Compound	Space group	Case	Functional	Remark	Result	experimental value
cubic K1 O3 Ta1	Pm-3m, #221	starting from the Pm-3m structure	DSH	-	theoretical electronic band gap 4.4 eV	band gap 3.6 eV (powder, diffuse reflectance absorption spectroscopy)
tetragonal Al5 Cu1 Ta2	P4/mmm, #123	-	PET-OMAD-S (machine-learned potential)	-	ΔH_f -0.2 eV atom⁻¹	-
KSr3Zn2	P4mm	-	optB88-vdW	-	N(E) within ~0.2 eV of E_F 0.900 states/eV per atom	-
orthorhombic Al2 N1 P1	Pmn21, #31	-	TPSS	doubtful	m_h* (harmonic average over directions) 0.364 m₀	-
orthorhombic Mo1 N6 Ta5	Imm2, #44	-	r²SCAN	-	lattice constant a 5.782 angstrom; lattice parameter b 9.000 angstrom; cell length c 5.198 angstrom; D_calc 13.32 g cm⁻³; average nearest-neighbor distance 2.071 angstrom	-
HfNbMo3	R3m	on the lattice of TaNbMo3	PBEsol	-	intrinsic resistivity at 300 K 9 μΩ cm	-
monoclinic Ge2 Si2 Ti1 Zr1	C2/m, #12	-	PET-OMAD-S (machine-learned potential)	-	min. optical phonon freq. at Γ (imag. as negative) 108.8 cm^-1	-
tetragonal Ga1 Sn1 Zn5	P4/mmm, #123	-	r2SCAN+SOC	-	N(E) within ~0.2 eV of E_F 0.320 states/eV per atom	-